## Hf₂Ge in I4/mcm, #140, +2.4% biaxial strain in the (001) plane, other dimensions held
r²SCAN results
remark: doubtful: the k-mesh, or the interpolation on it, may be too coarse
density of states within about 0.2 eV of the Fermi energy: 0.299 states/eV per atom

## hexagonal TiB₂
PBEsol results
lattice constant a: 3.019 angstrom
length of lattice vector c: 3.185 angstrom
ρ_calc: 4.589 g cm⁻³
mean nearest-neighbour (NN) spacing: 1.949 angstrom
mean Ti–neighbor distance (12 nearest neighbors): 2.361 angstrom
experimental value: a = 3.03, c = 3.21 Å (AlB2 type), density = 4.52 g/cm³ (AlB2 type, X-ray density)

## Ag2CuRu in P3m1
PBEsol results
orientation-averaged ρλ product: 8.373 10⁻¹⁶ Ω m²
resistivity–mean free path product in the basal plane: 7.209 10⁻¹⁶ Ω m²
c-axis resistivity–mean free path product: 12.36 10⁻¹⁶ Ω m²
Poisson's ratio (Voigt–Reuss–Hill average): 0.353
polycrystalline P-wave velocity: 4.732 km s⁻¹
shear sound speed (polycrystalline): 2.255 km s⁻¹

## NbWC in P4/nmm, #129
PBEsol results
bulk elastic modulus: 295 GPa

## C15 ZrMo₂ in Fd3̄m, #227, +2.4% biaxial strain in the (001) plane
r²SCAN results
average volume per atom: 18.6 A^3/atom
experimental value: unstrained ZrMo2 (Fd-3m): volume = 18.15 Å³/atom (diffraction)

## YAlN₂ in P3m1, #156, -3% biaxial strain in the (0001) plane
PBEsol results
lattice strain perpendicular to the (0001) planes: 3.030 %

## Ti₂AlN MAX phase, +1.2% biaxial strain in the (0001) plane
PBEsol results
intrinsic resistivity at 300 K: 18.5 uOhm cm
experimental value: unstrained Ti2AlN (P63/mmc): resistivity = 39 μΩ cm (295 K)

## TaVN in P3m1, #156
PBEsol results
lowest zone-center optical phonon frequency (negative if imaginary): 169.6 cm-1
basal-plane ρe-ph at 300 K: 15.64 uOhm cm
c-axis resistivity due to electron-phonon scattering at 300 K: 12.87 uOhm cm
electron-phonon coupling strength λ: 0.363
electronic mean free path ℓ at 300 K: 7.256 nm